formula & symmetry & system & theory & remark & result & measured \\
\hline
Al3InB2N6 & P1, #1 & - & PBE+D3(BJ) & doubtful: it includes the strain energy of another functional's geometry & heat of formation -1.02 eV atom⁻¹ & - \\
Cu4OSe & P-43m & Bi substituting for Se, 1 in 4 & GGA-PBEsol & - & substitutional energy 1.81 eV & - \\
InGaAl10As12 & Amm2, #38 & - & GFN1-xTB (tight binding) & - & longitudinal wave speed cL in a polycrystal 4.860 km s⁻¹; vt (polycrystal) 2.447 km s⁻¹; elastic Debye temperature θD 290.9 K & - \\
HfS3 & P21/m, #11 & two-dimensional structure, layer number N = 1 & LDA & - & ionization potential 6.06 eV & - \\
MgZn(100) surface & Pmmn, #59 & slab thickness = 4.7 Å & GGA-PBEsol & doubtful & electronic DOS in a window of about ±0.2 eV centered on the Fermi energy 0.394 states/eV per atom & - \\
Zr3Ta2C5 & C2/m & W substituting for Zr (site 2 of 2), 1 in 9 & r²SCAN & doubtful & substitutional energy 2.76 eV & - \\
WTeSe & Pm, #6 & two-dimensional structure, 2-layer & PBE+D3(BJ) & - & ⟨dNN⟩ 2.620 angstrom; thickness excluding van der Waals radii 10.91 angstrom; average interlayer spacing 6.650 angstrom & - \\
BiSbS3 & C2/m, #12 & two-dimensional structure, layer number N = 1 & PBEsol+D3 & - & hole conductivity effective mass (directional harmonic mean) 0.573 m_0 & - \\
zinc-blende SnC(110) surface & F-43m, #216 & 3.6 Å film with H-terminated surfaces & PBE0@PBE & - & calculated lowest direct band-gap energy E_dir 4.872 eV & - \\
GeTe & - & slab model of the (11-20) surface, around 8 angstroms thick, outermost germanium swapped out for cadmium & HSE06 & - & CBM depth below vacuum 4.19 eV & - \\
MnCoB2(100) surface & Pmn21, #31 & slab thickness = 7.5 Å & SevenNet-0 (machine-learned potential) & - & specific surface energy 2.52 J/m² & - \\
Ti2Mo2CN & Imm2, #44 & - & GGA-PBE & - & average volume per atom 12.7 Å3/atom & - \\
WC-type NbN(11-20) surface & - & slab thickness = 5.9 Å & GGA-PBE & - & specific surface energy 2.80 J/m² & - \\
GeSb2Te4 & R-3m, #166 & neutral V_Sb center, 28-atom cell, μi = μi(pure element) & GGA-PBEsol & - & formation enthalpy 0.66 eV & - \\
Ca2SbCl(11-20) surface & P3m1, #156 & slab thickness = 4.6 Å & LDA & doubtful: it includes the strain energy of another functional's geometry & specific surface energy 0.52 J/m² & - \\
TaSe2 & - & sheet & r²SCAN & - & vacuum work function 5.52 eV & - \\
Sn2Si6Ge3C5 & Imm2 & - & GGA-PBE & - & electronic DOS in a window of about ±0.4 eV centered on the Fermi energy 0.141 states/eV per atom; energy relative to the composition-weighted average of SnSi3Ge4 and SnSi3C4 in their Amm2 forms 404.3 meV per atom & - \\
L10 PtPd & P4/mmm & neutral Pd-on-Pt antisite, under -0.5% of biaxial strain in the (001) plane, 32-atom cell, Pd-rich & LDA & doubtful: it includes the strain energy of another functional's geometry & formation enthalpy 0.01 eV & - \\
GaS & R-3m, #166 & - & PET-OMAD-S+D3(BJ) (machine-learned potential) & - & average volume per atom 20.2 Å3/atom & GaS (P63/mmc): volume 21.57 Å³/atom (diffraction) \\
AgAl3(010) surface & C2/m, #12 & slab thickness = 7.4 Å & PBE+D3(BJ) & - & electronic DOS in a window of about ±0.2 eV centered on the Fermi energy 0.418 states/eV per atom & - \\
AgRhO2(10-10) surface & P63/mmc, #194 & slab thickness = 13.2 Å & MACE-MPA-0+D3(BJ) (machine-learned potential) & - & specific surface energy 1.18 J/m² & - \\
Li2HfMoO6 & R3, #146 & neutral V_Li center (3-fold site), 40-atom cell, μi = μi(pure element) & GGA-PBEsol & - & formation enthalpy 4.98 eV & - \\
Ga2SeS & - & neutral S_Se center in a sheet, 36 atoms per supercell & GGA-PBEsol & - & thickness excluding van der Waals radii 4.731 angstrom; mean outward relaxation of the nearest neighbours around the defect -0.025 angstrom; maximum host-atom displacement 0.034 angstrom & - \\
ReMoS2Se2 & C2/m, #12 & - & PBE+D3(BJ) & - & average volume per atom 18.1 Å3/atom & - \\